Calculated properties

[PBEsol] cubic W3Mn (Fm-3m): total magnetic moment per atom = 0.17 μB/atom
[PBEsol] tetragonal Hf2SiAs3 (P-4m2) (remark: doubtful): ρλ along the c-axis = 51.35 10⁻¹⁶ Ω m²
[PET-OMat-S (machine-learned potential)] trigonal InGa5P3Bi3 (P3m1): single-crystal elastic constant C44 = 19.53 GPa, isotropic Poisson ratio (VRH) = 0.321, longitudinal wave speed c_L in a polycrystal = 3.399 km/s, S-wave velocity of the polycrystalline material = 1.744 km/s, θ_D from elastic constants = 192.1 K
[TM] trigonal PdAuIn2 (P-3m1): density of electronic states g(E) within roughly 0.4 eV on either side of the Fermi level = 0.403 states/eV per atom
[PBEsol] cubic Cs2AgBiBr6, under 2 GPa: direction-averaged hole mass m_h (harmonic mean) = 0.308 mₑ, isotropic shear modulus μ (Hill approximation) = 12.29 GPa, aggregate Young's modulus Y (VRH) = 33.21 GPa, single-crystal elastic constant C11 = 67.52 GPa, single-crystal elastic constant C12 = 22.18 GPa; vs experiment: Cs2AgBiBr6 (Fm-3m) at ambient pressure: Young's modulus 22.6 GPa, C11 40.2 GPa (single crystal, 293 K, Brillouin light scattering), C12 19.4 GPa (single crystal, 293 K, Brillouin light scattering)
[r2SCAN+D3(BJ)-ATM] tetragonal SrCdBiF (P4/nmm), uniaxially strained by -1% along [110]: energy difference ΔE with respect to the unstrained lattice = 0.348 meV/atom, uniaxial normal stress (compression negative) = -0.462 GPa
[PBEsol] LiZnAs (P63mc): lowest optical phonon frequency at Γ (imaginary shown as negative) = 85.51 1/cm
[r²SCAN] orthorhombic Al2TaNbS8 (Immm): calculated E_g = 0.00 eV
[PBEsol] tetragonal LuMo5 (P4/mmm), uniaxially strained by +1% along [100] (remark: without LO-TO splitting): highest phonon wavenumber at q = 0 (without LO–TO splitting) = 261 1/cm
[r2SCAN+D3(BJ)-ATM] ZnTe (F-43m), +4.5% shear strain between [001] and [110]: low-frequency dielectric constant = 10.4; vs experiment: unstrained ZnTe (F-43m): static permittivity 9.7
[LDA] tetragonal Cu2ZnGeTe4 (I-4), under biaxial strain of -1.5% in the (001) plane: energy difference ΔE with respect to the unstrained lattice = 2.797 meV/atom, average in-plane normal stress (+ tensile, − compressive) = -1.182 GPa
[WC] ScAuZnIn (F-43m): density of electronic states g(E) within roughly 0.2 eV on either side of the Fermi level = 0.337 states/eV per atom, average Fermi velocity = 7.684 10⁵ m/s
[r²SCAN] Zn4SSe2Te (C2/m): formation energy = -0.48 eV per atom
[BEEF-vdW] tetragonal YCo2Ge2 (I4/mmm), under biaxial strain of +3% in the (001) plane (remark: without LO-TO splitting): highest phonon wavenumber at q = 0 (without LO–TO splitting) = 271 1/cm
[HISS] tetragonal IrIn6 (P4/mmm), under biaxial strain of +1.5% in the (110) plane (remark: doubtful): density of electronic states g(E) within roughly 0.2 eV on either side of the Fermi level = 0.401 states/eV per atom
[Stillinger-Weber (force field)] rhombohedral Cd3ZnSTe3 (R3m), under biaxial strain of -1.5% in the (11-20) plane (remark: without LO-TO splitting): highest phonon wavenumber at q = 0 (without LO–TO splitting) = 347 1/cm